Calculated properties

Task: estimate the r2SCAN result for B4 Fe4 La1 (P4_2/n).
Answer: volume 11 Å³ per atom

Task: estimate the HSE06 result for infinite-layer SrCuO2 (P4/mmm).
Answer: volume 13 Å³ per atom

Q: What does r2SCAN give for ScNiP (P-6m2)?
A: The volume is 15 Å³ per atom.

Task: estimate the r²SCAN+rVV10 result for Al2 As4 Cs2 Si1 (Ibam).
Answer: volume 28 Å³ per atom

Task: estimate the r2SCAN result for Ba1 F1 Fe1 O2 (P4/mmm).
Answer: volume 13 Å³ per atom

Task: estimate the r²SCAN+D4 result for Br7 Nb1 Se1 Si1 (C2) (treated as non-magnetic).
Answer: volume 32 Å³ per atom

Q: What does r2SCAN give for rubidium orthovanadate (P-42_1c)?
A: The volume is 20 Å³ per atom.

Task: estimate the r²SCAN+rVV10 result for Ag1 F7 Ru1 (Imma).
Answer: volume 15 Å³ per atom
In the lab, Ag1 F7 Ru1 (P21/c) shows a volume of 14.41 Å³/atom (diffraction).

Q: What does r2SCAN give for As6 La1 Mg7 Na1 (R3)?
A: The volume is 23 Å³ per atom.

Q: What does r²SCAN+U give for F1 Mn1 Na1 O1 (P3m1)?
A: The volume is 13 Å³ per atom.

Task: estimate the r2SCAN result for Ac1 Pt2 Tl1 (P6_3/mmc).
Answer: volume 24 Å³ per atom

Task: estimate the r2SCAN result for Ge1 Rh1 Sr1 (Pnma).
Answer: volume 21 Å³ per atom